DFT results

DFT (PBE) run on AlB₃N₃P (P3m1, trigonal), P = 1.5 GPa finished: calculated bandgap = 0.00 eV
PBE0@PBE run on Cd₂ZnTe₃ (Cmc2₁, orthorhombic), (010)-plane biaxial strain: +1% finished: calculated bandgap = 2.21 eV
GW (G0W0 from PBE) run on ferroelectric LiTaO3 (R3c) finished: calculated bandgap = 5.40 eV; vs lab value: band gap 4.7 eV
HSE06@PBE run on W₂MoO₉ (Cmmm, orthorhombic) finished: calculated bandgap = 1.85 eV
DFT (PBEsol) run on SiO2 (P6422), +1.6% biaxial strain in the (0001) plane, other dimensions held finished: calculated bandgap = 5.37 eV; vs lab value: unstrained SiO2 (amorphous): band gap 8.9 eV (approximate)
PBE0 run on TiSiO₄ (F4̄3m, cubic), at the lattice parameters of HfSiO₄ finished: calculated bandgap = 5.65 eV
DFT (PBEsol) run on InAlSb₂ (P3m1, trigonal), at the lattice parameters of GaAlSb₂ finished: calculated bandgap = 0.50 eV
SCAN run on Ca2PbO4 (Pbam) finished: calculated bandgap = 1.82 eV; vs lab value: optical gap 2.94 eV (from a Tauc plot, at an unstated temperature, by diffuse reflectance, on a powder)
GW (G0W0 from PBE) run on Ga2AlN3 (I-4m2) finished: calculated bandgap = 3.81 eV; vs lab value: Ga2AlN3 (alloy, P63mc): band gap 4.09 eV (film, photoluminescence peak)
PBE+D3(BJ) run on WMoSSe3 (Cm), +1.8% shear strain between [010] and [100] (remark: doubtful: the k-points may have missed a band edge, or a crossing of bands) finished: calculated bandgap = 0.77 eV
r2SCAN meta-GGA run on Ta₂AsP (P6̄m2, hexagonal) finished: calculated bandgap = 0.00 eV
r2SCAN+D3(BJ) run on PbO, two-dimensional crystal finished: calculated bandgap = 2.75 eV
DFT (PBE) run on Pt3Zn3Ge2 (Pm), -2.4% biaxial strain in the (001) plane finished: calculated bandgap = 0.00 eV
DFT-LDA run on B2 RuAl, +1.2% uniaxial strain parallel to [001] finished: calculated bandgap = 0.00 eV; vs lab value: unstrained RuAl (Pm-3m): band gap 0 eV (metallic, no gap)
HSE06 hybrid DFT run on YScSi₂O₇ (C2, monoclinic), +2% uniaxial strain parallel to [100] finished: calculated bandgap = 6.64 eV
DFT (PBEsol) run on ScHf₄N₅ (I4/m, tetragonal), -3% uniaxial strain parallel to [110] finished: calculated bandgap = 0.00 eV
DFT (PBEsol) run on InGaAsSb (R3m, rhombohedral), at the lattice parameters of InGaPSb finished: calculated bandgap = 0.00 eV
PBE+D3(BJ) run on Sn₂GeSe₆ (P3̄1m, trigonal), P = 4.5 GPa finished: calculated bandgap = 0.00 eV
DFT (PBE) run on Sr₂ZrTiO₆ (Pmm2, orthorhombic) finished: calculated bandgap = 2.59 eV
DFT (PBEsol) run on chalcopyrite LiGaTe2 (I-42d) finished: calculated bandgap = 1.69 eV; vs lab value: band gap 2.31 eV (chalcopyrite)
DFT (PBEsol) run on In₅PAs₄ (I4̄m2, tetragonal), +3% uniaxial strain parallel to [110] finished: calculated bandgap = 0.00 eV
HSE06@PBE run on Ba₂YNbO₆ (Fm3̄m, cubic) finished: calculated bandgap = 4.91 eV; vs lab value: band gap 3.8 eV (powder, diffuse reflectance)
DFT (PBEsol) run on La₂CuTiSe₆ (Fm3̄m, cubic) finished: calculated bandgap = 0.00 eV
HSE06@PBE run on In2GaP2As (Imm2), +1.5% biaxial strain in the (001) plane finished: calculated bandgap = 0.74 eV
HSE06@PBE run on HfSiO₄ (I4₁md, tetragonal), P = 20 GPa finished: calculated bandgap = 5.43 eV; vs lab value: HfSiO4 (amorphous) at ambient pressure: band gap 6.0 eV
rev-vdW-DF2 run on GeSnBr2I2 (R3m) finished: calculated bandgap = 1.73 eV
GLLB-SC run on Pb2SnGeS4, sheet finished: calculated bandgap = 1.64 eV
RPBE run on body-centered cubic Mo, (001)-plane biaxial strain: +0.75% finished: calculated bandgap = 0.00 eV; vs lab value: unstrained Mo (Im-3m): band gap 0 eV (a metal, no gap)
r2SCAN+D3(BJ) run on Mg₃HgSe₄ (Pm, monoclinic), at the lattice parameters of Cd₃HgSe₄ finished: calculated bandgap = 1.51 eV
PBEsol+D3(BJ) run on fcc Cd finished: calculated bandgap = 0.00 eV; vs lab value: Cd (phase not stated): band gap 0 eV (metallic, no gap)
GFN1-xTB (tight binding) run on willemite-II Si₃N₄, -4.5% biaxial strain parallel to (110), zero out-of-plane strain finished: calculated bandgap = 4.62 eV; vs lab value: unstrained Si3N4 (amorphous): band gap 5.0 eV (298 K)
DFT (PBE) run on V₄AlC₃ (P6₃/mmc, hexagonal), at the lattice parameters of Nb₄AlC₃ finished: calculated bandgap = 0.00 eV